[DFT (PBEsol)] V₄CN₃ in Pmmm: density of states within about 0.2 eV of the Fermi level = 0.737 states/eV per atom
[SevenNet-0 (machine-learned potential)] ordered GeS₁.₂₅Se₀.₇₅ in Cm (remark: without LO-TO splitting): highest zone-center phonon = 318 cm-1
[PET-OMAD-S (machine-learned potential)] In4P3N in P-43m: volume = 23 Å³/atom
[DFT (PBE)] SnSi4C5 in P3m1, +4.5% uniaxial strain along [11-20]: calculated band gap = 0.7 eV
[DFT-LDA] PbSi₅Ge₄C₂ in Cm, under biaxial strain of +1.5% in the (001) plane: density of states within about 0.4 eV of the Fermi level = 0.118 states/eV per atom
[DFT (PBEsol)] ordered HfSn₀.₅Ge₀.₅O₄ in Immm, +2.4% uniaxial deformation along [100], cell otherwise fixed (remark: without LO-TO splitting): highest zone-center phonon = 758 cm-1
[DFT (PBEsol)] CoPd₃GeSi₃ in Pm: volume = 14 Å³/atom
[DFT (PBEsol)] ScTaPd₆ in P4/mmm, uniaxial strain ε = -3% along [110]: mean transverse strain = 0.838 %
[optB86b-vdW+U] H₂CoO₂ in C2/m: largest spin moment on one atom = 2.733 μB
[GLLB-SC] NaGaSi2O6 in C2/c, +1.5% uniaxial strain along [100]: calculated band gap = 7.0 eV
[DFT (PBE)] MgGeN2 in P3m1: formation energy = -0.4 eV/atom
[vdW-DF] calcium fluoride in P4/mmm: energy relative to the Pnma structure = 237.0 meV/atom
[DFT (PBE)] Bi₅SbSe₉, free-standing 2D crystal: electron effective mass = 0.12 m_e
[PET-OMAD-S+D3(BJ) (machine-learned potential)] ordered In₀.₅Ga₀.₅N in P3m1, uniaxial strain ε = +1.2% along [0001]: lowest optical phonon at the zone centre (negative if imaginary) = 99.72 cm⁻¹
[PET-OMat-S+D3(BJ) (machine-learned potential)] ordered In₀.₅Ga₀.₅Sb in Pmc2₁: elastic Debye temperature = 208.2 K
[HSE06@PBE] orthorhombic zinc germanium nitride in Pna2₁, under biaxial strain of +2.4% in the (001) plane: calculated band gap = 2.7 eV [lab value: unstrained ZnGeN2 (orthorhombic, Pna21): band gap 3.3 eV (direct)]
[PBE+D4] AlBN2 in P-3m1: volume = 12 Å³/atom
[DFT (PBE)] ordered Sn₀.₅Si₀.₅O₂ in I4₁md: volume = 10 Å³/atom
[WC] AgCuPdSn in F-43m, on the lattice of AgCuNiSn: density of states within about 0.2 eV of the Fermi level = 0.293 states/eV per atom, mean Fermi velocity = 11.19 10⁵ m/s
[PET-OMAD-S (machine-learned potential)] AuAg₂Sb₂ in Aea2: volume = 22 Å³/atom
[SCAN] GeSb₂SeTe₃, free-standing 2D crystal: calculated band gap = 0.7 eV
[MACE-MPA-0 (machine-learned potential)] ordered CsTlBr₁.₅Cl₁.₅ in Fmm2 (remark: without LO-TO splitting): highest zone-center phonon = 197 cm-1
[DFT (PBEsol)] ordered Cd₀.₅Zn₀.₅F₂ in Cmmm, 6 GPa: calculated smallest direct gap = 2.882 eV
[vdW-DF-cx] In₂NP in P3̄m1: calculated band gap = 0.0 eV
[PET-OMat-S (machine-learned potential)] ordered Cd₀.₅Hg₀.₅SnS₂ in P3m1 (remark: doubtful: it relaxed to a cell whose proportions differ from the given one's by over 8%; without LO-TO splitting): highest zone-center phonon = 224 cm-1
[AM05] ordered W₀.₅Mo₀.₅N in Pmm2: formation energy = -0.5 eV/atom
[PET-OMat-S (machine-learned potential)] LaNi2Si3 in P6/mmm (remark: without LO-TO splitting): highest zone-center phonon = 370 cm-1
[DFT (PBEsol)] orthorhombic calcium chloride in Pnnm, under biaxial strain of +2% in the (100) plane: calculated smallest direct gap = 5.368 eV [lab value: unstrained CaCl2 (Pnnm): band gap 10.5 eV (single crystal, XPS and quantum yield)]
[DFT (PBEsol)] Pd₅Al₃ in Pbam, under biaxial strain of -1.5% in the (010) plane: lattice constant a = 5.277 Å, lattice constant b = 10.64 Å, lattice constant c = 3.956 Å, density = 9.163 g/cm³, mean distance to the nearest neighbour = 2.541 Å, shortest distance from Pd to its first shell of neighbours = 2.493 Å [lab value: Pd5Al3 (Pbam): a = 5.35, b = 10.41, c = 4.03 Å (diffraction, on the paper's own axes); unstrained Pd5Al3 (Pbam): density 9.073 g/cm³ (X-ray)]
[PET-OMAD-S (machine-learned potential)] ZrTa6C7 in R-3m, +1% uniaxial strain along [0001]: volume = 11 Å³/atom
[MS2] ZrGeSi₂O₈ in C2/m, 6 GPa: calculated band gap = 3.5 eV
[optB88-vdW] AlNbSe₂Te₂, free-standing 2D crystal: work function = 5.1 eV